Calculated properties

Compound; Symmetry; Theory; Remark; Calculated band gap [eV]; experiment
Ba6Os2ON6; R-3; DFT (r2SCAN); -; 0.00; -
perovskite potassium zinc trifluoride; -; DFT (r2SCAN); -; 4.64; -
tetragonal PrKTe4; #125; r²SCAN+rVV10; 4f levels left out; 0.45; -
Hf2Al3C4; P63/mmc; DFT (r2SCAN); -; 0.00; -
bertrandite Be4Si2O9H2; -; DFT (r2SCAN); -; 6.62; -
orthorhombic AlHg2CuTe4; #31; r²SCAN+rVV10; -; 0.52; -
monoclinic MoV2O8; #8; r²SCAN+rVV10; -; 1.32; -
tetragonal dicesium chromium tetrachloride (Cs2CrCl4); #139; r²SCAN+U+rVV10; -; 0.00; -
tetragonal Ta2Ca3O8; #88; DFT (r2SCAN); -; 4.75; -
orthorhombic SnZnCuO4; #74; DFT (r2SCAN); -; 1.29; -
CaHfO3; R-3; DFT (r2SCAN); -; 5.66; -
rhombohedral lutetium carbodiimide (Lu2(CN2)3); #167; DFT (r2SCAN); -; 4.51; -
hexagonal yttrium(III) nitride (YN); #194; DFT (r2SCAN); -; 1.11; YN (Fm-3m): band gap 1.5 eV
HfTi2O6; C2/m; DFT (r2SCAN); -; 3.46; -
monoclinic CoBa3O4; #15; r²SCAN+U; -; 2.52; -
RbCaF3; Pm-3m; DFT (r2SCAN); -; 7.44; band gap 10.9 eV
Zn7P10; Fdd2; DFT (r2SCAN); -; 1.68; -
orthorhombic BiMn2O6As; #62; r²SCAN+U; -; 2.23; -
paraelectric lithium metatantalate; -; DFT (r2SCAN); -; 3.78; LiTaO3 (R3c): band gap 4.7 eV
triclinic MnP2O7; #2; r²SCAN+U; -; 1.93; -
rhombohedral Nb2Ti3Sr4O15; #166; DFT (r2SCAN); -; 2.13; -
Ba2Cu2O3; C2/m; DFT (r2SCAN); -; 2.17; -
orthorhombic AgCsCl2; #63; r²SCAN+rVV10; -; 2.81; optical gap 4.38 eV (powder, indirect, microcrystals grown with NaCl additive (Na/Ag = 0.5), Tauc plot)
trigonal MgSr2H6; #164; DFT (r2SCAN); -; 3.31; -
NaLi2PO4; Pnma; DFT (r2SCAN); -; 6.13; -
tetragonal CdBaSbF; #129; r²SCAN+rVV10; -; 0.56; -
MgCd2Te3; Cc; r²SCAN+rVV10; -; 1.79; -
ScZr2N3; Immm; DFT (r2SCAN); -; 0.00; -
cubic GaNiTa; #216; DFT (r2SCAN); -; 0.54; -
hexagonal In2Zn2S5; #186; r²SCAN+rVV10; -; 0.38; optical gap 2.65 eV (hexagonal, 77 K, from fundamental absorption edge)
triclinic HgV2P4O14; #2; r²SCAN+U; -; 1.21; -
NaFe3(SO4)2(OH)6; C2; r²SCAN+U; -; 2.56; -